Within MS2, the (010) face of CsRbSiBrI₅ (Imm2, No. 44) (4.0 Å thick layer) is found to have an electron affinity of 4.22 eV.

A slab model of the (100) surface of In₂AlN₃ (film thickness ~10 Å, plane indexed on the ordered lattice, Ga replacing the outermost In atoms) was studied in DFT-PBE, where its electron affinity equals 4.51 eV.

The (112̄0) face of In₂Al₃Sb₅ (R3m, No. 160) (4.5 Å thick layer) was studied in DFT-PBEsol, where its electron affinity equals 3.76 eV.

The (100) face of Pb₄SnS₅ (I4/mmm, No. 139) (8.5 Å thick layer) was studied in DFT-PBE, where its electron affinity equals 3.30 eV.

In experiments on InSe (layered, R3m), the electron affinity is 4.45 eV (few layers). A nanosheet of gamma-InSe (R3m, No. 160) (2-layer-thick film) was studied in vdW-DF-cx, where its electron affinity equals 4.60 eV.

Within HSE06@PBE, the (101̄0) face of ZrSiC₂ (P6₃mc, No. 186) (8.5 Å thick layer) is found to have an electron affinity of 2.67 eV.

A (0001) film of MgTiO3 (about 9 Å thick, with Sn for the outermost Mg) was studied in DFT-PBEsol, where its electron affinity equals 3.00 eV.

Measurements on SiO2 (amorphous) find an electron affinity of 0.9 eV (298 K). Within DFT-PBEsol, the (110) surface of stishovite (SiO2) (P42/mnm) (11.9 Å film) is found to have an electron affinity of 4.11 eV.